{"compound": "ordered ZnS0.6Se0.4", "space_group": "C2", "method": "PBEsol+D3(BJ)", "remark": "doubtful: it includes the strain energy of another functional's geometry", "formation energy [eV/atom]": -0.8}
{"compound": "PbSn4S2Se3", "space_group": "Imm2", "method": "LDA", "cell volume per atom [Å³/atom]": 25}
{"compound": "magnesium metatitanate (MgTiO3)", "space_group": "Cmc21", "method": "r²SCAN+D3(BJ)", "cell volume per atom [Å³/atom]": 10, "experimental value": "MgTiO3 (R-3): volume 10.25 Å³/atom (diffraction)"}
{"compound": "NiNbB4", "space_group": "Cmmm", "system": "at the lattice parameters of ZrNiB4", "method": "PBEsol", "avg. NN distance rNN [angstrom]": 1.900, "mean distance between the niobium site and the 14 closest atoms [angstrom]": 2.567}
{"compound": "ordered CsBa0.75Sr0.25As0.5Sb0.5", "space_group": "Fmm2", "method": "PET-OMAD-S+D3(BJ) (machine-learned potential)", "G_Hill [GPa]": 5.73, "Young's modulus E in the Hill approximation [GPa]": 15.35, "maximum phonon frequency at Γ (simulation cell) [cm⁻¹]": 144.5, "mixing energy relative to Cs2Sr2AsSb and Cs2Ba2AsSb in the P4mm structure [meV atom⁻¹]": 3.410, "νH": 0.339, "polycrystalline longitudinal sound velocity [km/s]": 2.265}
{"compound": "zirconium disilicide (ZrSi2)", "space_group": "P6422", "method": "MS-PBEl", "cell volume per atom [Å³/atom]": 17, "experimental value": "ZrSi2 (Cmcm): volume 16.71 Å³/atom (diffraction)"}
{"compound": "Rh2RuTi3", "space_group": "P4/mmm", "method": "PBEsol", "second-order elastic constant C33 [GPa]": 302.4, "second-order elastic constant C44 [GPa]": 73.93, "νH": 0.376, "polycrystalline longitudinal sound velocity [km/s]": 5.823, "aggregate shear-wave velocity VS [km/s]": 2.593, "Debye temperature (elastic) [K]": 358.5}
{"compound": "RuBaAs2", "space_group": "R-3m", "method": "optB88-vdW", "cell volume per atom [Å³/atom]": 23}
{"compound": "IrLaAsO", "space_group": "P4/nmm", "method": "r²SCAN+rVV10", "cell volume per atom [Å³/atom]": 18}
{"compound": "1T-titanium(IV) selenide", "space_group": "P-3m1", "method": "HSE06+D3(BJ)", "frequency of the lowest Γ-point optical mode (negative values denote imaginary frequencies) [cm⁻¹]": 152.3}
{"compound": "AgBaBr6", "space_group": "R-3m", "method": "HSE06", "frequency of the lowest Γ-point optical mode (negative values denote imaginary frequencies) [cm⁻¹]": -74.78}
{"compound": "Fe3VZr2", "space_group": "R-3m", "system": "at a pressure of 12 GPa", "method": "MACE-MPA-0 (machine-learned potential)", "frequency of the lowest Γ-point optical mode (negative values denote imaginary frequencies) [cm⁻¹]": 129.0}